DFT results

Compound	Space group	Case	Functional	Result	measured
TaNb3P4	C2	-1.5% biaxial strain parallel to (010)	PBEsol	cell length a 4.621 Å; unit-cell edge length b 11.45 Å; unit-cell edge length c 4.621 Å; density ρ 7.927 g cm⁻³; mean distance to the closest neighbouring atom 2.501 Å; min. Nb–1NN distance 2.501 Å	-
CdInAlO4	Imma	+3% biaxial strain in the (001) plane	PBE	cell length a 6.264 Å; unit-cell edge length b 6.615 Å; unit-cell edge length c 8.646 Å; density ρ 5.900 g cm⁻³; mean distance to the closest neighbouring atom 2.029 Å; min. O–1NN distance 1.915 Å	-
ZrMoN2	R-3m	-	PBE	cell length a 3.197 Å; unit-cell edge length c 15.05 Å; density ρ 8.048 g cm⁻³; mean distance to the closest neighbouring atom 2.228 Å; min. Zr–1NN distance 2.238 Å; longest Zr–neighbour distance in the first coordination sphere 2.238 Å	-
In2ScAlO6	Cm	-3% uniaxial strain along [100]	PBE	cell length a 11.37 Å; unit-cell edge length b 3.192 Å; unit-cell edge length c 6.898 Å; density ρ 5.431 g cm⁻³; mean distance to the closest neighbouring atom 1.990 Å; min. Al–1NN distance 1.811 Å	-
orthorhombic WB	-	+1.5% axial strain in the [001] direction	r2SCAN	cell length a 3.153 Å; unit-cell edge length b 8.420 Å; unit-cell edge length c 3.146 Å; density ρ 15.48 g cm⁻³; mean distance to the closest neighbouring atom 2.110 Å; min. B–1NN distance 1.887 Å	WB (Cmcm): a = 3.135, b = 8.454, c = 3.066 Å (on the paper's own axes); unstrained WB (β, Cmcm): density 16 g/cm³
NbReSSe3	P3m1	-	PBE+D3(BJ)	cell length a 3.348 Å; unit-cell edge length c 12.12 Å; density ρ 7.734 g cm⁻³; mean distance to the closest neighbouring atom 2.510 Å	-
MnFe2Pt	Pmm2	-1.5% axial strain in the [010] direction	PBE	cell length a 3.167 Å; unit-cell edge length b 4.103 Å; unit-cell edge length c 8.250 Å; density ρ 11.21 g cm⁻³; mean distance to the closest neighbouring atom 2.568 Å; min. Fe–1NN distance 2.524 Å	-
NaLiSbNbS6	R3	+3% axial strain in the [0001] direction	PBE	cell length a 6.358 Å; unit-cell edge length c 22.41 Å; density ρ 2.775 g cm⁻³; mean distance to the closest neighbouring atom 2.494 Å; min. S–1NN distance 2.361 Å; longest S–neighbour distance in the first coordination sphere 3.039 Å	-